VWCS [R3m] | DFT-PBE | heat of formation: -0.38 eV atom⁻¹
tetragonal ZrH$_{2}$, external pressure of 4 GPa | DFT-PBE | V/N: 8.9 Å3/atom; vs experiment: ZrH2 (I4/mmm) at ambient pressure: volume 9.13 Å³/atom (diffraction)
SrGaSiH [P3m1] | HSE06@PBE | calculated lowest direct bandgap: 1.740 eV
zinc-blende ZnS [F-43m], +0.8% biaxial strain in the (001) plane | DFT-PBE | electron effective mass: 0.18 m₀; vs experiment: unstrained ZnS (zincblende, F-43m): electron mass 0.34 m_e (average mass at zone centre)
defect chalcopyrite HgGa$_{2}$Te$_{4}$ | WC | V/N: 32.0 Å3/atom
TiHfCN [P3m1] | PET-MAD-S 1.6 (machine-learned potential) | C$_{44}$: 100.3 GPa | isotropic Poisson ratio (VRH): 0.250 | polycrystalline longitudinal sound velocity: 6.646 km s⁻¹ | transverse wave speed c$_{T}$ in a polycrystalline solid: 3.838 km s⁻¹ | θ$_{D}$^el: 571.0 K; vs experiment: TiHfCN (alloy, Fm-3m): Poisson's ratio 0.21 (sound velocity)
rutile GeO2 [P42/mnm] | DFT-PBEsol | hole conductivity effective mass (directional harmonic mean): 1.270 m₀ | shear modulus (VRH average): 131.0 GPa | modulus of elasticity (Hill average): 330.1 GPa | C$_{11}$: 289.3 GPa | C$_{12}$: 172.1 GPa | C$_{13}$: 167.4 GPa; vs experiment: shear modulus 150 GPa (tetragonal, isotropic average), Young's modulus 378 GPa (tetragonal, isotropic average), C11 337.2 GPa (rutile structure, 298 K), C12 188.2 GPa (single crystal, ultrasonics), C13 187.4 GPa (single crystal, ultrasonics)
rocksalt ZnO [Fm-3m] | DFT-PBEsol | lattice constant a: 4.274 Å | density ρ: 6.923 g/cc | average nearest-neighbor distance ⟨d$_{NN}$⟩: 2.137 Å | min. O–1NN distance: 2.137 Å | distance from oxygen to the furthest atom in its first coordination sphere: 2.137 Å; vs experiment: a = 4.27 Å (rock salt, 298 K, high-pressure phase, extrapolated to zero pressure, high-pressure X-ray diffraction), density 6.91 g/cm³ (rock salt)
cubic BAs [F-43m], +2.4% biaxial strain in the (001) plane, other dimensions held | PBE+D3 | hole conductivity effective mass (directional harmonic mean): 0.219 m₀ | energy relative to the unstrained structure: 15.62 meV atom⁻¹ | mean in-plane stress (negative in compression): 7.250 GPa
rocksalt PbTe [Fm-3m] | DFT-PBEsol | bulk modulus: 45 GPa; vs experiment: bulk modulus 41 GPa (cubic, 293 K, polycrystal average from single-crystal data)
O3-NaCoO$_{2}$, external pressure of 2.5 GPa | DFT-PBEsol | change in cell volume: -1.594 %
Ca$_{3}$PbTe$_{4}$ [Pm-3m] | PW91 (remark: doubtful: it includes the strain energy of another functional's geometry) | CaTe–PbTe mixing energy (Fm-3m endmembers as reference): 12.10 meV atom⁻¹